Calculated properties

| Formula | Symmetry | Case | Method | Remark | Result | lab value |
|---|---|---|---|---|---|---|
| K2NiF4-type barium orthostannate | - | - | HSE06, with a core hole and no reference | - | average O 1s binding energy (HSE06, core hole) 526.15 eV | - |
| Ba2CuZn | No. 194 | - | vdW-DF3-opt2 | - | mean atomic volume 36 A^3/atom | - |
| In3GaP4 | P-43m | temperature: 300, mass of: P, mass: 74.9 | Boltzmann equation in r2SCAN+rVV10, with P's mass set to 74.9 | - | share of κ_lat due to interband phonon tunnelling at 300 K (r2SCAN, Boltzmann equation, mass substitution on one element) 0.82 %; four-phonon scattering fraction for heat-carrying modes at 300 K from the Boltzmann transport equation with r2SCAN and an altered atomic mass for one element 10.5 %; mean free path above which phonons carry half of the heat at 300 K (Boltzmann transport equation, r²SCAN, altered mass for one element) 296.9 nm; a-axis lattice thermal conductivity κ_lat at 300 K with mass substitution on one element (r2SCAN, phonon BTE) 23.22 W/m-K; phonon thermal conductivity along the b axis at T = 300 K from r²SCAN Boltzmann transport calculations with the mass of one atomic species modified 23.22 W/m-K; phonon thermal conductivity in the c direction at 300 K from the BTE with r2SCAN force constants and one element assigned a different mass 23.22 W/m-K | - |
| Cu2BeSiTe4 | No. 82 | - | HSE06+D3 | - | calculated minimum vertical gap between the valence and conduction bands 1.89 eV; calculated fundamental gap including spin–orbit effects 1.28 eV; mass per unit volume 5.86 g/cm^3; E_hull (compound itself excluded from the hull) -15 meV atom⁻¹ | - |
| AgSnTe2(101) slab | No. 123 | - | r2SCAN+rVV10 | perhaps lowered by a distortion | γ_surf 0.5 J m⁻² | - |
| Sr3Si6O9N4 | No. 143 | - | r²SCAN | - | mass per unit volume 3.64 g/cm^3; E_hull (compound itself excluded from the hull) 6 meV atom⁻¹; cohesion energy 6.18 eV per atom | - |
| Na2ZnSiO4 | Pc | - | r2SCANh | - | calculated minimum vertical gap between the valence and conduction bands 5.00 eV; mass per unit volume 3.40 g/cm^3; E_hull (compound itself excluded from the hull) -21 meV atom⁻¹ | density = 3.4 g/cm³ (single crystal) |
| Nd2Mo3O12 | C2/c | - | r2SCAN with the gap of HSE06, with independent particles | - | thin-film extinction coefficient (k) at λ = 193 nm 1.20; real part of the film's complex refractive index at 193 nm 2.30 | - |
| EuRuB4 | No. 55 | - | r²SCAN | - | heat of formation -0.5 eV per atom | - |
| Ca2OS | No. 59 | - | r²SCAN | - | LTC in the direction of easiest heat flow at 300 K from the phonon Boltzmann equation at the r2SCAN level 8.62 W/m-K | - |
| Ho4GeSi3(100) slab | No. 25 | - | r²SCAN | - | γ_surf 1.2 J m⁻² | - |
| CdSiP2 | I-42d | - | r2SCAN+rVV10 | - | bulk elastic modulus 86 GPa | bulk modulus = 97 GPa (chalcopyrite) |
| BiScTe3(11-20) slab | No. 160 | - | r²SCAN | - | γ_surf 0.5 J m⁻² | - |
| orthorhombic platinum silicide | No. 62 | - | r²SCAN | - | heat of formation -0.7 eV per atom | formation enthalpy = -120 kJ/mol (298.15 K) |
| GeSbTe3 | No. 148 | - | r2SCAN+rVV10 | - | G 15 GPa; Young's modulus (Y) 37 GPa | - |
| Ba2PdSn6 | No. 164 | - | the Boltzmann equation for a metal (on r2SCAN's electron-phonon coupling, with PBEsol's spin-orbit correction) | - | conduction-electron mean free path at 300 K calculated with r2SCAN plus any correction for spin-orbit interaction 5.4 nm; phonon-limited electrical resistivity at 300 K (r2SCAN, including any spin-orbit correction) 54.50 μΩ-cm; line resistivity at 8 nm linewidth and 300 K (square cross-section, r2SCAN with any spin-orbit coupling correction) 75.9 μΩ-cm; electron Drude lifetime τ_D at T = 300 K from r2SCAN, with spin–orbit correction if any 6.6 fs; ρ_max/ρ_min over crystal directions 1.40; smallest principal value of the phonon-limited resistivity tensor at 300 K 49.36 μΩ-cm | - |